Ge1 K3 Te3 (C2/c)
functional: r²SCAN+rVV10
volume: 36.7 Å³ per atom
experiment: volume = 37.66 Å³/atom (diffraction)

Ga1 Ir1 Mg2 (P6_3/mmc)
functional: r²SCAN+rVV10
density: 7.48 g/cm³
energy above competing phases: -38 meV/atom
cohesive energy: 4.04 eV/atom
states at Fermi level: 0.51 per eV per atom

Zr8Ni7RuSi8 (Pm)
functional: r2SCAN
calculated band gap: 0.00 eV

brownmillerite-type Ca2Co2O5 (Pnma)
functional: r²SCAN+U
formation energy: -2.12 eV per atom

C7 Nb2 Sc6 (C2), (11-2) surface
functional: r2SCAN
surface energy: 1.81 J/m²

PtSbAs (Pca21)
functional: HSE06
calculated band gap: 0.37 eV

SrLaAsS (R3m), neutral S vacancy
functional: r²SCAN+rVV10
change of the net moment by a vacancy: 1.01 μB

LiMnFeO4 (P4122)
functional: r²SCAN+U
formation energy: -1.95 eV per atom

Ge5 Nb12 Si1 Te24 (P-1)
functional: r²SCAN+rVV10
net magnetic moment: 0.00 μB per atom

Mo2 O4 Zn1 (C2/c)
functional: r²SCAN+U
largest atomic moment: 1.65 μB
magnetisation: 0.00 T
lead of parallel spins over the best other order: -182.3 meV per magnetic atom

C3 Si1 Zr4 (P6_3/mmc), (10-10) surface
functional: r2SCAN
surface energy: 1.90 J/m²

Nb1 Os1 Ti4 (C2/m), (310) surface
functional: r2SCAN
surface energy: 2.20 J/m²